| crystal | symmetry | case | functional | remark | result | experiment |
|---|---|---|---|---|---|---|
| Te4O9 | R-3, No. 148 | - | CAM-B3LYP | - | calculated largest energy gap near the Fermi level 6.472 eV; calculated HOMO-LUMO gap 6.472 eV | - |
| CaSrNI | P-6m2, No. 187 | Br_I (next to 6 Ca), 1 in every 8 substituted | r²SCANh | - | calculated largest energy gap near the Fermi level 3.173 eV; calculated HOMO-LUMO gap 3.173 eV | - |
| SnPb4S3Se2 | Cm, No. 8 | P_Se (next to 6 Pb), 1 in every 6 substituted | r²SCAN-L | - | calculated largest energy gap near the Fermi level 0.372 eV; calculated HOMO-LUMO gap 0.000 eV | - |
| magnesium cadmium mercury sulfide MgCd2HgS4 | P3m1, No. 156 | Vac_Mg^×, 32-atom supercell | ωB97X | doubtful: the moment doesn't fit the electron count, so bands are partly filled on this k-mesh | calculated largest energy gap near the Fermi level 1.392 eV; calculated HOMO-LUMO gap 0.000 eV; total spin magnetic moment of the cell 1 Bohr magnetons; largest atomic spin magnetic moment 0.328 Bohr magnetons | - |
| LiSr2AgO4 | P4/mmm | - | PBEsol+SOC | - | calculated largest energy gap near the Fermi level 0.722 eV; calculated HOMO-LUMO gap 0.722 eV | - |
| scheelite-type MoBaO4 | - | Pb_Mo, 1 in every 4 substituted | RS-DDH | doubtful | calculated largest energy gap near the Fermi level 3.937 eV | undoped MoBaO4 (scheelite, I41/a): optical gap 4.3 eV (powder, solid-state synthesis at 900 C, crystallite size 154 nm, UV-Vis absorption) |
| Cd2Mg2S3Te | R3m, No. 160 | Vac_S^× (next to 3 Cd and 1 Mg), 32-atom supercell | HSE | - | calculated largest energy gap near the Fermi level 1.265 eV; calculated HOMO-LUMO gap 1.265 eV | - |
| Sr2CuSi2O7 | P-421m | - | r²SCANh | doubtful | calculated largest energy gap near the Fermi level 2.742 eV | - |
| Mo4S3Se2Te3 | Pm | neutral S-on-Te antisite (site 3 of 3), 24-atom cell | DFT-LDA | - | calculated largest energy gap near the Fermi level 0.717 eV; calculated HOMO-LUMO gap 0.717 eV | - |
| strontium scandium bismuth oxide Sr2ScBiO6 | P2_1/c, No. 14 | Ca_Sc, 1 in every 4 substituted | r²SCAN+D3(BJ) | - | calculated largest energy gap near the Fermi level 2.750 eV; calculated HOMO-LUMO gap 0.000 eV | - |
| Ba3SiO5 | P-43m, No. 215 | Vac_O^× (4-fold site), 36-atom supercell | SOGGA11-X | - | calculated largest energy gap near the Fermi level 4.549 eV; calculated HOMO-LUMO gap 4.549 eV | - |
| elpasolite CuNaRb2F6 | - | Au_Cu, 1 in every 4 substituted | HLE17 | - | calculated largest energy gap near the Fermi level 5.007 eV; calculated HOMO-LUMO gap 0.573 eV | - |
| Co4B6O13 | I-43m, No. 217 | S_O (4-fold site), 1 in every 26 substituted | r²SCAN+rVV10 | not the ground state | calculated largest energy gap near the Fermi level 1.687 eV; calculated HOMO-LUMO gap 1.687 eV | - |
| sodium beryllium arsenide NaBeAs | P6_3/mmc, No. 194 | Zn_Na, 1 in every 8 substituted | HSE | - | calculated largest energy gap near the Fermi level 0.313 eV; calculated HOMO-LUMO gap 0.000 eV | - |
| stannite Cu2CdSnS4 | I-42m | Te substituting for Cu, 1 in 8 | HSE | - | calculated largest energy gap near the Fermi level 0.679 eV; calculated HOMO-LUMO gap 0.000 eV | undoped Cu2CdSnS4 (tetragonal, I-42m): band gap 1.39 eV |
| β-MoMgO4 | C2/m, No. 12 | - | BLYP | - | calculated largest energy gap near the Fermi level 3.920 eV; calculated HOMO-LUMO gap 3.920 eV | optical gap 4.97 eV (the energy at which the edge's Urbach tails converge, from 100 to 500 K, by optical absorption, on a single crystal) |
| PbFCl-type BaFBr | - | Cl_Br, 1 in every 8 substituted | HSE06@PBE | - | calculated largest energy gap near the Fermi level 6.131 eV; calculated HOMO-LUMO gap 6.131 eV | undoped BaFBr (P4/nmm): band gap 8.3 eV (excitation spectrum threshold) |
| 2H-BaNiO3 | P63/mmc | Br substituting for O, 8.33% Br | HSE | - | calculated largest energy gap near the Fermi level 2.290 eV; calculated HOMO-LUMO gap 2.290 eV; total spin magnetic moment of the cell 1 Bohr magnetons; largest atomic spin magnetic moment 0.879 Bohr magnetons | - |
| MgCdSSe | P3m1 | Al substituting for Mg (next to 4 Se), 1 in 8 | HSE | - | calculated largest energy gap near the Fermi level 2.520 eV; calculated HOMO-LUMO gap 0.000 eV | - |
| cesium silver bismuth bromide Cs2AgBiBr6 | I4/mmm, No. 139 | Te_Br, 1 in every 18 substituted | r²SCAN | - | calculated largest energy gap near the Fermi level 1.023 eV; calculated HOMO-LUMO gap 0.000 eV | undoped Cs2AgBiBr6 (cubic): band gap 1.95 eV |
| Zn3Ga2Si3N8 | Cmm2 | In substituting for Zn (4-fold site), 1 in 6 | HSE | - | calculated largest energy gap near the Fermi level 1.448 eV; calculated HOMO-LUMO gap 0.000 eV | - |
| tetragonal NbKO3 | - | Se_O (next to 2 Nb), 1 in every 24 substituted | DFT-LDA | - | calculated largest energy gap near the Fermi level 0.662 eV; calculated HOMO-LUMO gap 0.662 eV | - |
| PbCd5S6 | Pm | As substituting for S (site 1 of 6), 1 in 12 | r²SCAN | - | calculated largest energy gap near the Fermi level 1.254 eV; calculated HOMO-LUMO gap 0.000 eV | - |
| W2STe3 | P-3m1, No. 164 | Cr_W (next to 6 Te), 1 in every 12 substituted | HSE | - | calculated largest energy gap near the Fermi level 0.301 eV; calculated HOMO-LUMO gap 0.301 eV | - |
| 4H-ZnS | - | Br_S (site 1 of 2), 1 in every 16 substituted | GGA-PBEsol | - | calculated largest energy gap near the Fermi level 1.960 eV; calculated HOMO-LUMO gap 0.000 eV | undoped ZnS (4H, P63mc): band gap 3.85 eV |
| Zn4S2SeTe | Pmm2, No. 25 | Se_Te^×, 32-atom supercell | HSE | - | calculated largest energy gap near the Fermi level 2.150 eV; calculated HOMO-LUMO gap 2.150 eV | - |
| Cu3PSe4 | Pmn21 | I substituting for Se (site 3 of 3), 1 in 16 | HSE | doubtful | calculated largest energy gap near the Fermi level 0.671 eV | undoped Cu3PSe4 (Pmn21): band gap 1.35 eV (optical band gap) |
| Cd8S4SeTe3 | P1, No. 1 | Vac_Cd^× (site 3 of 8), 32-atom supercell | HSE | doubtful: the moment doesn't fit the electron count, so bands are partly filled on this k-mesh | calculated largest energy gap near the Fermi level 0.717 eV; calculated HOMO-LUMO gap 0.000 eV; total spin magnetic moment of the cell 0.513 Bohr magnetons; largest atomic spin magnetic moment 0.227 Bohr magnetons | - |
| GaSi3C3N | Pm | neutral Ga vacancy, 32-atom cell | PBE0-1/3 | doubtful | calculated largest energy gap near the Fermi level 1.317 eV | - |
| indium gallium aluminum nitride In3Ga2AlN6 | P2, No. 3 | - | GGA-PBEsol | doubtful: it relaxed to a cell whose proportions differ from the given one's by over 8% | calculated largest energy gap near the Fermi level 0.718 eV; calculated HOMO-LUMO gap 0.718 eV | - |
| Cd3Zn4Se7 | R3 | neutral Se vacancy (next to 1 Cd and 3 Zn), 28-atom cell | HSE | - | calculated largest energy gap near the Fermi level 1.968 eV; calculated HOMO-LUMO gap 1.968 eV | - |
| titanite-type TaAlCaO5 | - | Cd_Al, 1 in every 4 substituted | SCAN+rVV10 | - | calculated largest energy gap near the Fermi level 3.618 eV; calculated HOMO-LUMO gap 0.217 eV | - |